First-principles data

crystal	space group	system	theory	remark	result	experiment
triclinic Y₃Rh₄In₇	P1̄	neutral Rh vacancy (9-fold site), 28-atom cell	optB88-vdW	-	density of electronic states g(E) within roughly 0.4 eV on either side of the Fermi level 0.555 states/eV per atom	-
cubic perovskite BaNbO₃	Pm3̄m	Ta incorporated on the Nb sublattice, 1 in 7	PBEsol	-	density of electronic states g(E) within roughly 0.4 eV on either side of the Fermi level 0.240 states/eV per atom	-
Ti4O5	I4/m	Sn substituting for Ti, 1 in 16	HSE06	doubtful: the cell isn't fully relaxed	density of electronic states g(E) within roughly 0.4 eV on either side of the Fermi level 0.232 states/eV per atom	-
tetragonal ordered Fe₃Ge₀.₅Si₀.₅	P4/mmm	neutral Si vacancy, 32-atom cell	r2SCAN	-	density of electronic states g(E) within roughly 0.4 eV on either side of the Fermi level 0.525 states/eV per atom; spin polarization near the Fermi level -17.07 %; net spin magnetisation per cell 61.02 μB; largest single-site spin moment (m_max) 2.730 μB	-
orthorhombic V₆CrRu₅	Immm	-	r²SCAN+rVV10	-	density of electronic states g(E) within roughly 0.4 eV on either side of the Fermi level 1.091 states/eV per atom	-
monoclinic Cu₆Zn₅Ge	P2/m	neutral Cu vacancy (next to 4 Cu, 1 Ge and 7 Zn), 24-atom cell	r2SCAN	-	density of electronic states g(E) within roughly 0.4 eV on either side of the Fermi level 0.249 states/eV per atom	-
Fe2Ga2S5	P63/mmc	-	HLE17	not the ground state	density of electronic states g(E) within roughly 0.4 eV on either side of the Fermi level 0.558 states/eV per atom; spin polarization near the Fermi level -96.90 %; largest single-site spin moment (m_max) 3.485 μB	-
monoclinic In₅N₂As₃	Cm	Si incorporated on the N sublattice, 1 in 6	WC	-	density of electronic states g(E) within roughly 0.4 eV on either side of the Fermi level 0.195 states/eV per atom	-
hexagonal Nb₂Mn₃Pd	P6₃/mmc	Li incorporated on the Pd sublattice, 1 in 6	PBEsol	doubtful: the average over energy may be far from the value at the Fermi level itself, and can even change the other way	density of electronic states g(E) within roughly 0.4 eV on either side of the Fermi level 0.978 states/eV per atom	-
tetragonal TiPd₂	I4/mmm	Au incorporated on the Ti sublattice, 20% Au	TPSS	-	density of electronic states g(E) within roughly 0.4 eV on either side of the Fermi level 0.636 states/eV per atom	-
trigonal InGa₅N₅Sb	P3m1	neutral Ga vacancy (site 5 of 5), 36-atom cell	HSE06	-	density of electronic states g(E) within roughly 0.4 eV on either side of the Fermi level 0.128 states/eV per atom	-
orthorhombic LaYAuSi₃	Fmmm	Ca incorporated on the La sublattice, 1 in 4	r²SCAN+D3(BJ)-ATM+SOC	-	density of electronic states g(E) within roughly 0.4 eV on either side of the Fermi level 0.328 states/eV per atom	-
Pt3Ag2	P1	Mg substituting for Ag (site 3 of 4), 1 in 12	r2SCAN	-	density of electronic states g(E) within roughly 0.4 eV on either side of the Fermi level 0.737 states/eV per atom	-
tetragonal ordered LaZn₂Sn₀.₅Ge₁.₅	P4̄m2	neutral Ge vacancy (5-fold site), 30-atom cell	HISS	-	density of electronic states g(E) within roughly 0.4 eV on either side of the Fermi level 0.218 states/eV per atom	-
trigonal Sc₂Hf₃N₄	P3̄m1	Bi incorporated on the Hf sublattice (3-fold site), 1 in 12	HSE06	-	density of electronic states g(E) within roughly 0.4 eV on either side of the Fermi level 0.188 states/eV per atom	-
tetragonal TaRh₂Zn	I4/mmm	Cu incorporated on the Rh sublattice, 1 in 16	PBEsol	-	density of electronic states g(E) within roughly 0.4 eV on either side of the Fermi level 0.384 states/eV per atom	-
tetragonal Pd₄AuCu₃	P4/mmm	-	r2SCAN	-	density of electronic states g(E) within roughly 0.4 eV on either side of the Fermi level 0.775 states/eV per atom	-
tetragonal Fe₈Co	I4/mmm	-	MS0	-	density of electronic states g(E) within roughly 0.4 eV on either side of the Fermi level 0.727 states/eV per atom; spin polarization near the Fermi level 26.80 %; largest single-site spin moment (m_max) 2.434 μB	-
rhombohedral SrLaTeSe	R3m	neutral Te vacancy, 28-atom cell	r²SCAN+D3(BJ)-ATM	-	density of electronic states g(E) within roughly 0.4 eV on either side of the Fermi level 0.512 states/eV per atom	-
cubic MnGa₄	Im3̄m	-	LDA	-	density of electronic states g(E) within roughly 0.4 eV on either side of the Fermi level 0.450 states/eV per atom; largest single-site spin moment (m_max) 0.887 μB	ordered moment 0.8 μB (cubic PtHg4 type, for Mn, 1.5 K, neutron powder diffraction)
orthorhombic Cu₄GaGe	Imma	-	optB86b-vdW	-	density of electronic states g(E) within roughly 0.4 eV on either side of the Fermi level 0.228 states/eV per atom	-
tetragonal Mg₂Pd₉Au	P4/mmm	Ga incorporated on the Au sublattice, 1 in 4	HSE06	-	density of electronic states g(E) within roughly 0.4 eV on either side of the Fermi level 0.616 states/eV per atom	-
Ti3NbN4	Pm-3m	Fe substituting for Ti, 1 in 12	mBEEF	-	density of electronic states g(E) within roughly 0.4 eV on either side of the Fermi level 0.443 states/eV per atom; spin polarization near the Fermi level -6.77 %; largest single-site spin moment (m_max) 3.352 μB	-
VNb2TaO8	P2/m	Fe substituting for Nb, 1 in 4	TM	-	density of electronic states g(E) within roughly 0.4 eV on either side of the Fermi level 0.271 states/eV per atom; spin polarization near the Fermi level 34.72 %; net spin magnetisation per cell 8.999 μB; largest single-site spin moment (m_max) 3.556 μB	-